Simulation summary

Calculations on a (11-20) slab of zirconium niobium carbide ZrNbC2 in R-3m (d_slab = 9.6 Å) with PBEsol yield a workfunction of 3.56 eV.
Calculations on a substitutional vanadium impurity at the Hf site (next to 5 S and 1 Se) in a sheet of Hf3S4Se2 (1 of 9 replaced) with PBEsol yield a workfunction of 5.72 eV.
Calculations on the (110) surface of B2 FeRh in Pm-3m (4.2 Å film) with PBEsol yield a workfunction of 4.85 eV.
With PBE, we obtain for a (100) slab of NiFe intermetallic in P4/nmm (d_slab = 3.7 Å) a workfunction of 4.26 eV.
With LDA, we obtain for a (111) slab of YPb3 intermetallic in Pm-3m (d_slab = 17.0 Å) a workfunction of 4.04 eV.
Calculations on the (11-20) surface of HfMoN2 in P-6m2 (8.9 Å film) with PBEsol yield a workfunction of 3.97 eV.
Calculations on a (0001) slab of beta-MoSi2 (d_slab = 11.0 Å) with r²SCAN yield a workfunction of 4.12 eV. When MoSi2 (I4/mmm) is measured, the work function is 4.5 eV (approximate mid-value of reported values).
With PBEsol, we obtain for a (100) slab of Ga3PBi2 in Imm2 (d_slab = 6.4 Å) a workfunction of 4.55 eV.
With PBEsol, we obtain for a (110) slab of NiCu intermetallic in Pm-3m (d_slab = 9.8 Å) a workfunction of 5.07 eV.
Calculations on a (010) slab of palladium nickel silicide PdNiSi2 in Pmn21 (d_slab = 10.7 Å) with LDA yield a workfunction of 4.95 eV.
With r²SCAN+SOC, we obtain for a (10-10) slab of 1T-PtTe2 (d_slab = 14.0 Å) a workfunction of 4.92 eV. Experiment gives PtTe2 (1T, P-3m1) a work function of 4.65 eV (single crystal, (001) face, ultraviolet photoelectron spectroscopy).
With LDA, we obtain for the (010) surface of PtPdSi2 in Pmc21 (6.1 Å film) a workfunction of 5.04 eV.
With PBEsol, we obtain for a (110) slab of CdIn intermetallic in P4/nmm (d_slab = 8.9 Å) a workfunction of 4.08 eV.
Calculations on a film, in (0001) orientation, of Pb (thickness of about 15 Å, with substitution of the outermost Pb by Ge) with PW91 yield a workfunction of 4.45 eV.
Calculations on a (10-10) slab of titanium molybdenum nitride TiMoN2 in P-3m1 (d_slab = 7.4 Å) with vdW-DF-cx yield a workfunction of 4.13 eV.
With PBE, we obtain for a (0001) slab of 4H-Cu in P63/mmc (d_slab = 14.7 Å) a workfunction of 4.77 eV. In experiments on Cu (Fm-3m), the work function is 4.46 eV (mean of literature values, contact potential).
Calculations on a film, in (10-10) orientation, of scandium vanadium nitride Sc2VN3 (approximately 8 Å thick, {211} in cubic notation) with rev-vdW-DF2 yield a workfunction of 3.27 eV.
With PW91, we obtain for a (100) slab of B27 TiSi (d_slab = 9.8 Å) a workfunction of 2.73 eV.
Calculations on a (010) slab of WMo2 intermetallic in Fmmm (d_slab = 8.9 Å) with LDA yield a workfunction of 4.99 eV.
With WC, we obtain for the (110) surface of TaNbC2 in P4/mmm (8.9 Å film) a workfunction of 3.58 eV.
With PBE, we obtain for a (001) slab of C54 TiSi2 in Fddd (d_slab = 17.0 Å) a workfunction of 3.75 eV. Measurements on TiSi2 (Fddd) find a work function of 3.95 eV.
With PBEsol, we obtain for a (101) slab of ThCr2Si2-type BaRh2As2 (d_slab = 3.8 Å) a workfunction of 4.36 eV.
Calculations on a (11-20) slab of lanthanum aluminum germanide LaAl2Ge2 in P-3m1 (d_slab = 6.5 Å) with r²SCAN yield a workfunction of 3.64 eV.
With PBEsol, we obtain for a film, in (111) orientation, of Co (thickness ≈ 8 Å) a workfunction of 5.14 eV.
Calculations on the (100) surface of Pt3Pd2 in C2/m (4.0 Å film) with vdW-DF-C09 yield a workfunction of 5.29 eV.
Calculations on the (010) surface of Ru2PtNi in Cm (5.3 Å film) with r²SCAN yield a workfunction of 4.79 eV.
With PBE, we obtain for a two-dimensional (2D) nanosheet of ordered ZrSnS2Te0.5Se1.5 (remark: doubtful) a workfunction of 5.83 eV.
With PBE, we obtain for a (100) slab of AgTe2Se in I4/mmm (d_slab = 5.8 Å) a workfunction of 4.14 eV.
Calculations on the (110) surface of L10 MnGa in P4/mmm (7.7 Å film) with r²SCAN (remark: doubtful) yield a workfunction of 4.58 eV.
With PBE, we obtain for a (001) slab of rock-salt GaN (d_slab = 10.7 Å) a workfunction of 4.70 eV. Experiment gives GaN (P63mc) a work function of 4.1 eV.
With PBEsol, we obtain for a (001) slab of Co2Cu2Al intermetallic in I4/mmm (d_slab = 21.9 Å) a workfunction of 4.42 eV.
With PBE, we obtain for a (010) slab of titanium niobium germanide TiNbGe2 in Cmmm (d_slab = 4.7 Å) a workfunction of 3.89 eV.